Calculated properties

## hexagonal Laves phase Mg₂Ca, neutral V_Mg center (12-fold site), 36-atom supercell, Mg-rich conditions
GGA-PBEsol results
remark: doubtful
formation enthalpy: 0.93 eV

## Ti2Ta2C3 (space group R3m), neutral C vacancy (site 2 of 3), 28-atom cell, from the pure elements
PET-OMat-S (machine-learned potential) results
formation enthalpy: 1.72 eV

## α-MgCl₂, free-standing 2D crystal, 2L
HSE results
E_vac − E_VBM: 9.18 eV

## MoN (space group I4/mmm)
PET-MAD-S 1.6 (machine-learned potential) results
cell volume per atom: 11.6 Å^3/atom
observed: MoN (P63mc): volume = 10.01 Å³/atom (diffraction)

## α-ThSiO₄, (100) slab, slab thickness = 10.7 Å
SevenNet-0 (machine-learned potential) results
E_surf: 0.76 J/m^2

## In2GaAlN4 (space group Pm), neutral Ga-on-Al antisite, 32-atom cell, from the pure elements
GGA-PBE results
formation enthalpy: 1.70 eV

## Sb₂Te₃, free-standing 2D crystal
HSEsol results
E_vac − E_VBM: 5.41 eV

## MgNaAs (space group P4/nmm), (101) slab, slab thickness = 11.2 Å
HSE06@PBE results
calculated bandgap energy: 1.07 eV

## rock-salt InP (space group Fm-3m), Si substituting for P, 1 in 16
GGA-PBE results
remark: doubtful
mean density of states in a window of roughly ±0.4 eV centred on E_F: 0.490 states/eV per atom

## In₂Y₃N₅ (space group R3̄m), Cd_In center, on 1 of 6 sublattice sites
GGA-PBE results
cell length a: 3.460 Å
c lattice constant: 40.78 Å
doped-site bond distance d_avg, averaged over the 6 nearest neighbours: 2.478 Å
volume change per atom: 0.515 %

## wilkmanite (Ni3Se4) (space group C2/m), (110) surface, 6.9 Å film
GGA-PBE results
E_surf: 0.37 J/m^2

## Si3C2Ge (space group I-4m2)
PET-MAD-S 1.6 (machine-learned potential) results
elastic constant C44: 117.1 GPa